{"compound": "Sr2GaSbO6", "space_group": "Fm-3m", "method": "GGA-PBEsol", "shear modulus (Hill average) [GPa]": 97.27, "Young's modulus (Hill average) [GPa]": 243.5, "elastic constant C11 [GPa]": 278.1, "elastic constant C12 [GPa]": 106.2, "elastic constant C44 [GPa]": 105.7}
{"compound": "Ag", "space_group": "Fm-3m", "method": "PET-OMat-S (machine-learned potential)", "shear modulus (Hill average) [GPa]": 21.85, "Young's modulus (Hill average) [GPa]": 60.52, "elastic constant C11 [GPa]": 102.5, "elastic constant C12 [GPa]": 79.89, "elastic constant C44 [GPa]": 33.95, "Poisson's ratio (Hill average)": 0.385, "lab value": "shear modulus = 28 GPa (fcc), Young's modulus = 83 GPa (polycrystal, annealed, commercial purity), C11 = 123 GPa, C12 = 92 GPa (cubic, 298 K), C44 = 46.1 GPa (fcc, 298 K), Poisson's ratio = 0.37 (fcc, annealed)"}
{"compound": "ordered Na0.5Li0.5YS2", "space_group": "Cm", "method": "SevenNet-l3i5 (machine-learned potential)", "shear modulus (Hill average) [GPa]": 26.56, "Young's modulus (Hill average) [GPa]": 66.81, "Poisson's ratio (Hill average)": 0.258, "longitudinal speed of sound in a polycrystal [km/s]": 5.035, "transverse speed of sound in a polycrystal [km/s]": 2.876, "elastic Debye temperature [K]": 341.0}
{"compound": "ScInN2", "space_group": "R-3m", "method": "PET-MAD-S 1.6 (machine-learned potential)", "shear modulus (Hill average) [GPa]": 124.9, "Young's modulus (Hill average) [GPa]": 309.8, "elastic constant C11 [GPa]": 389.1, "elastic constant C12 [GPa]": 112.8, "elastic constant C13 [GPa]": 97.95, "elastic constant C33 [GPa]": 392.7}
{"compound": "NaCrWS4", "space_group": "P2/m", "method": "MACE-MPA-0 (machine-learned potential)", "shear modulus (Hill average) [GPa]": 21.09, "Young's modulus (Hill average) [GPa]": 54.79}
{"compound": "BP", "space_group": "P-6m2", "method": "r2SCAN+rVV10", "shear modulus (Hill average) [GPa]": 46.83, "Young's modulus (Hill average) [GPa]": 115.0, "energy relative to the P63/mmc structure [meV/atom]": 4.50, "Poisson's ratio (Hill average)": 0.228, "lab value": "BP (F-43m): shear modulus = 136 GPa, Young's modulus = 324 GPa, Poisson's ratio = 0.19"}
{"compound": "La4Hf3O12", "space_group": "R-3", "method": "MACE-MPA-0 (machine-learned potential)", "shear modulus (Hill average) [GPa]": 72.62, "Young's modulus (Hill average) [GPa]": 186.9, "elastic constant C11 [GPa]": 289.9, "elastic constant C12 [GPa]": 133.3, "elastic constant C13 [GPa]": 92.25, "elastic constant C33 [GPa]": 168.8}
{"compound": "GaSb", "space_group": "F-43m", "system": "on the lattice of InSb", "method": "PBE+D3(BJ)", "shear modulus (Hill average) [GPa]": 23.05, "Young's modulus (Hill average) [GPa]": 48.35, "elastic constant C11 [GPa]": 42.16, "elastic constant C12 [GPa]": 5.72, "elastic constant C44 [GPa]": 26.98, "longitudinal speed of sound in a polycrystal [km/s]": 3.254, "lab value": "unstrained GaSb (cubic, F-43m): Young's modulus = 76 GPa (298 K); unstrained GaSb (zincblende, F-43m): shear modulus = 35.4 GPa (isotropic polycrystal average)"}
{"compound": "CaSi2", "space_group": "P4332", "method": "GGA-PBE", "shear modulus (Hill average) [GPa]": 20.05, "Young's modulus (Hill average) [GPa]": 54.38, "elastic constant C11 [GPa]": 74.08, "elastic constant C12 [GPa]": 57.24, "elastic constant C44 [GPa]": 35.39, "Poisson's ratio (Hill average)": 0.356}
{"compound": "ordered In0.75Sc0.25N", "space_group": "P3m1", "system": "at the lattice parameters of In3AlN4", "method": "SevenNet-l3i5 (machine-learned potential)", "shear modulus (Hill average) [GPa]": 43.95, "Young's modulus (Hill average) [GPa]": 120.8, "elastic constant C11 [GPa]": 232.9, "elastic constant C12 [GPa]": 144.9, "elastic constant C13 [GPa]": 117.0, "elastic constant C33 [GPa]": 221.2}
{"compound": "LuAlGa2O6", "space_group": "Cm", "method": "MACE-MPA-0 (machine-learned potential)", "remark": "doubtful", "shear modulus (Hill average) [GPa]": 72.59, "Young's modulus (Hill average) [GPa]": 185.1, "Poisson's ratio (Hill average)": 0.275, "longitudinal speed of sound in a polycrystal [km/s]": 6.147, "transverse speed of sound in a polycrystal [km/s]": 3.425, "elastic Debye temperature [K]": 499.6}
{"compound": "InBi", "space_group": "P63/mmc", "method": "MACE-MPA-0 (machine-learned potential)", "remark": "doubtful: it relaxed to a cell whose proportions differ from the given one's by over 8%", "shear modulus (Hill average) [GPa]": 5.44, "Young's modulus (Hill average) [GPa]": 15.59, "energy relative to the P4/nmm structure [meV/atom]": 75.35, "Poisson's ratio (Hill average)": 0.433}
{"compound": "WMo3S6Se2", "space_group": "Cm", "method": "PET-OMAD-S+D3(BJ) (machine-learned potential)", "shear modulus (Hill average) [GPa]": 48.97, "Young's modulus (Hill average) [GPa]": 121.6, "Poisson's ratio (Hill average)": 0.241}
{"compound": "ordered Sn0.1Ge0.9", "space_group": "Imm2", "method": "PET-OMAD-S (machine-learned potential)", "shear modulus (Hill average) [GPa]": 34.70, "Young's modulus (Hill average) [GPa]": 87.09}
{"compound": "SnSi4C5", "space_group": "I-4", "method": "PET-OMat-S (machine-learned potential)", "shear modulus (Hill average) [GPa]": 154.9, "Young's modulus (Hill average) [GPa]": 363.9, "elastic constant C11 [GPa]": 362.4, "elastic constant C12 [GPa]": 79.82, "elastic constant C13 [GPa]": 114.3, "elastic constant C33 [GPa]": 336.2}
{"compound": "PbSrZr2O6", "space_group": "Cmmm", "method": "GGA-PBEsol", "shear modulus (Hill average) [GPa]": 88.30, "Young's modulus (Hill average) [GPa]": 223.6, "Poisson's ratio (Hill average)": 0.266, "longitudinal speed of sound in a polycrystal [km/s]": 6.354, "transverse speed of sound in a polycrystal [km/s]": 3.588}
{"compound": "zinc-blende InP", "space_group": "F-43m", "method": "GFN1-xTB (tight binding)", "shear modulus (Hill average) [GPa]": 26.08, "Young's modulus (Hill average) [GPa]": 69.35, "elastic constant C11 [GPa]": 91.38, "elastic constant C12 [GPa]": 56.17, "elastic constant C44 [GPa]": 33.93, "Poisson's ratio (Hill average)": 0.330, "lab value": "shear modulus = 33 GPa, Young's modulus = 89 GPa, C11 = 102.2 GPa (zinc blende, 300 K), C12 = 57.6 GPa (cubic ZnS structure), C44 = 44.2 GPa (zinc-blende, single crystal, 298 K, average of three measurements, ultrasound velocity), Poisson's ratio = 0.36"}
{"compound": "ordered In0.5Ga0.5Sb", "space_group": "P3m1", "method": "GGA-PBE", "remark": "doubtful", "shear modulus (Hill average) [GPa]": 22.43, "Young's modulus (Hill average) [GPa]": 56.58, "elastic constant C11 [GPa]": 71.32, "elastic constant C12 [GPa]": 26.03, "elastic constant C13 [GPa]": 18.49, "elastic constant C33 [GPa]": 87.00}
{"compound": "AgCuIn2Se4", "space_group": "Ama2", "method": "PET-OMat-S (machine-learned potential)", "shear modulus (Hill average) [GPa]": 15.40, "Young's modulus (Hill average) [GPa]": 41.63, "highest zone-centre vibration of the computed cell [cm⁻¹]": 213.8, "energy relative to the I-4 order [meV/atom]": 34.82, "Poisson's ratio (Hill average)": 0.352, "longitudinal speed of sound in a polycrystal [km/s]": 3.510}
{"compound": "Sr4SiIBr3", "space_group": "P-43m", "method": "PET-OMat-S (machine-learned potential)", "shear modulus (Hill average) [GPa]": 3.44, "Young's modulus (Hill average) [GPa]": 9.77, "elastic constant C11 [GPa]": 30.98, "elastic constant C12 [GPa]": 15.33, "elastic constant C44 [GPa]": 1.84}
{"compound": "AuGaS3", "space_group": "Cc", "method": "PET-MAD-S 1.6 (machine-learned potential)", "shear modulus (Hill average) [GPa]": 19.39, "Young's modulus (Hill average) [GPa]": 50.05, "Poisson's ratio (Hill average)": 0.291, "longitudinal speed of sound in a polycrystal [km/s]": 3.366, "transverse speed of sound in a polycrystal [km/s]": 1.828, "elastic Debye temperature [K]": 220.9}
{"compound": "Ca4GeBr4", "space_group": "P-43m", "method": "PET-OMat-S (machine-learned potential)", "shear modulus (Hill average) [GPa]": 3.13, "Young's modulus (Hill average) [GPa]": 9.01, "elastic constant C11 [GPa]": 40.43, "elastic constant C12 [GPa]": 18.53, "elastic constant C44 [GPa]": 0.86}
{"compound": "t-HfO2", "method": "MACE-MPA-0+D3(BJ) (machine-learned potential)", "shear modulus (Hill average) [GPa]": 57.37, "Young's modulus (Hill average) [GPa]": 156.0, "energy relative to the Pca21 structure [meV/atom]": 21.98, "Poisson's ratio (Hill average)": 0.360, "lab value": "HfO2 (P21/c): shear modulus = 109.2 GPa (powder, sonic resonance at room temperature); HfO2 (phase not stated): Young's modulus = 220 GPa, Poisson's ratio = 0.25 (bulk value)"}
{"compound": "BiGaO3", "space_group": "Imma", "method": "SevenNet-l3i5 (machine-learned potential)", "shear modulus (Hill average) [GPa]": 57.19, "Young's modulus (Hill average) [GPa]": 152.1, "energy relative to the Pm-3m structure [meV/atom]": -146.1, "Poisson's ratio (Hill average)": 0.330, "longitudinal speed of sound in a polycrystal [km/s]": 5.007, "transverse speed of sound in a polycrystal [km/s]": 2.524}